Simulation summary

- fluorite-type CoSi$_{2}$, -2% uniaxial strain parallel to [111]: LAK density of states within about 0.2 eV of the Fermi level 0.326 states/eV per atom, mean Fermi velocity 7.696 10⁵ m/s, energy relative to the unstrained cell 4.201 meV/atom, uniaxial stress, positive in tension -5.303 GPa
- NaRhS2 (P-3m1): SG4 formation energy -0.8 eV/atom
- BaIn2 (Fd-3m): LAK density of states within about 0.2 eV of the Fermi level 0.597 states/eV per atom
- F6 K1 P1 (R$\bar{3}$): r²SCAN calculated band gap 8.6 eV
- Ni4 Sc1 Ti1 (F$\bar{4}$3m): r²SCAN density 7.079 g/cm³, mean distance to the nearest neighbour 2.520 Å, lattice constant a 6.749 Å, mean distance from the Ti site to its 16 nearest neighbours 2.829 Å
- Au5Al (P-62m): PET-OMat-S (machine-learned potential) elastic constant C44 9.77 GPa, Poisson's ratio (Hill average) 0.478
- Mo1 Ti3 (Cmcm): GGA-PBEsol formation energy 0.0 eV/atom
- Ba2 In1 Sb2 Tl1 (Cm): rev-vdW-DF2 hole mass (harmonic mean over directions) 0.399 m_e, energy of mixing from BaTlSb and BaInSb in the P63mc structure 1.477 meV/atom
- Ag2 Ca3 Zn1 (Cmmm): GGA-PBEsol lowest optical phonon at the zone centre (negative if imaginary) 36.16 cm⁻¹, electron-phonon coupling constant λ 0.401, electrons' mean free path at 300 K 7.277 nm
- Pt6 Sb1 Y1 (P4/mmm): MACE-MPA-0 (machine-learned potential) bulk modulus 197 GPa
- Ca1 Pr2 S3 (P$\bar{3}$m1): PBEsol+U+D3(BJ)-ATM volume 24 Å³/atom
- La1 O2 Y1 (R$\bar{3}$m), pressure: 4.5 GPa: r²SCAN lowest optical phonon at the zone centre (negative if imaginary) 96.81 cm⁻¹
- Al1 Rh2 Ti1 (Fm$\bar{3}$m): MACE-MPA-0 (machine-learned potential) (remark: without LO-TO splitting) highest zone-center phonon frequency 288 cm-1
- Ba1 Mg1 Te2 (R3m): HSE calculated smallest direct gap 2.356 eV, hole mass (harmonic mean over directions) 0.304 m_e
- Na2Pb2S3 (C2/m): r²SCAN lowest optical phonon at the zone centre (negative if imaginary) 29.68 cm⁻¹
- As3 Ga7 P3 Sb1 (R3m), +2.4% axial strain along [0001] at fixed cross-section: r²SCAN mean distance to the nearest neighbour 2.434 Å, shortest distance from Ga to its first shell of neighbours 2.382 Å, longest distance from Ga to its first shell of neighbours 2.687 Å
- Ge2Si7C (R3m): PET-OMat-S (machine-learned potential) volume 19 Å³/atom
- Au2 Ge1 Mn1 S4 (I$\bar{4}$), at the lattice parameters of Ag$_{2}$MnGeS$_{4}$: PBEsol+DMFT largest lasting moment of a d shell in the paramagnet 4.757 μB, largest instantaneous moment of a d shell 4.783 μB
- Ga2 Hf2 Mo1 V1 (P$\bar{4}$m2): LDA density of states within about 0.4 eV of the Fermi level 0.687 states/eV per atom
- Zr2CuH2 (I4/mmm): r²SCAN formation energy -0.4 eV/atom
- Al1 In1 Li2 Se4 (I$\bar{4}$): HISS lowest optical phonon at the zone centre (negative if imaginary) 75.29 cm⁻¹
- Be3 Mg1 Te4 (P$\bar{4}$3m): HSE calculated smallest direct gap 2.815 eV
- Ca1 Sn1 Sr1 (F$\bar{4}$3m): PET-OMat-S (machine-learned potential) bulk modulus 27 GPa
- ordered Sn$_{0.125}$Ge$_{0.125}$Si$_{0.75}$ (R3m): HSE calculated band gap 0.8 eV
- LiAgZnSiSe4 (I-4): r²SCAN lowest optical phonon at the zone centre (negative if imaginary) 49.09 cm⁻¹
- 3R-AgInO$_{2}$, -1% uniaxial strain parallel to [11$\bar{2}$0]: MACE-MPA-0 (machine-learned potential) volume 15 Å³/atom; vs experiment: unstrained AgInO2 (R-3m): volume 14.63 Å³/atom (diffraction)
- half-Heusler TiPdSn (F$\bar{4}$3m): r²SCAN bulk modulus 131 GPa
- C2 N2 Ni1 S1 Se1 (Cm), -1.5% uniaxial strain parallel to [010]: r²SCAN largest spin moment on one atom 1.462 μB
- MgHg2ZnTe2S2 (Fmm2): vdW-DF3-opt1 (remark: doubtful: it includes the strain energy of another functional's geometry) formation energy -0.5 eV/atom
- Sr4PBiO (I4mm): r²SCAN lowest optical phonon at the zone centre (negative if imaginary) 57.67 cm⁻¹, mean electronic relative permittivity 7.167, long-wavelength refractive index (mean over directions) 2.677
- BaGeSi (P-6m2): AM05 volume 26 Å³/atom
- K6H4IBr (C2/m): r²SCAN (remark: without LO-TO splitting) highest zone-center phonon frequency 697 cm-1